Computed values

| compound | symmetry | system | theory | remark | result | measured |
|---|---|---|---|---|---|---|
| tetragonal Y3CoZn2 | P4/mmm, #123 | at a pressure of 3 GPa | AM05 | - | spin polarisation near the Fermi level -11.12 %; largest spin moment on one atom 0.516 μB | - |
| tetragonal Mn2CoInN | P4/mmm, #123 | +1% isotropic strain within the (001) plane | PET-OMat-S (machine-learned potential) | - | volume 11.9 Å³ per atom | - |
| Tl4CdHgSi2Se8 | P-42m | on the lattice of Tl4CdHgSi2Te8 | PBEsol | - | onset of strong absorption (10 per μm) 1.700 eV; reflectance at 589 nm 32.23 %; refractive index at 589 nm 3.360; refractive index at 193 nm 1.620; extinction coefficient at 193 nm 1.908 | - |
| orthorhombic MnAuNiAl | Pmmm, #47 | same cell size and shape as MnRhNiAl | PBEsol | - | calculated band gap 0.00 eV | - |
| orthorhombic Mg3Hg2Se2Te3 | Imm2, #44 | - | PBEsol | without LO-TO splitting | highest zone-center phonon 288 cm⁻¹ | - |
| orthorhombic BaFeNiP2 | F222, #22 | - | PBEsol | - | density of states within about 0.4 eV of the Fermi level 0.670 states/eV per atom; shear modulus (Hill average) 51.27 GPa; Young's modulus (Hill average) 127.7 GPa; largest spin moment on one atom 1.158 μB; Poisson's ratio (Hill average) 0.246; longitudinal speed of sound in a polycrystal 5.051 km/s | - |
| rhombohedral Co3Zn4 | R-3m, #166 | - | r2SCAN | doubtful: the cells may differ in a second way, such as a distortion that only some of them made, so their differences needn't come from the stated change | elastic constant C33 240.5 GPa; elastic constant C44 43.41 GPa | - |
| cubic Cu3N | - | - | PET-OMat-S (machine-learned potential) | - | bulk modulus 123 GPa | bulk modulus = 114 GPa (powder, synchrotron X-ray diffraction in a diamond anvil cell) |
| monoclinic SnReSe4 | P2/m, #10 | - | optB88-vdW | - | density of states within about 0.2 eV of the Fermi level 0.587 states/eV per atom; spin polarisation near the Fermi level 28.43 %; largest spin moment on one atom 0.878 μB | - |
| monoclinic Sc6YGaN8 | C2, #5 | - | PBEsol | doubtful: the gap is so narrow that the bands may be inverted | electron effective mass 0.21 electron masses | - |
| rhombohedral Al4B3Sb3As4 | R3m, #160 | - | PET-MAD-S 1.6 (machine-learned potential) | - | lowest optical phonon at the zone centre (negative if imaginary) 37.84 cm⁻¹ | - |
| C2H7N3O2 | P-1 | - | r2SCAN+D3(BJ) | - | electron effective mass 3.23 electron masses | - |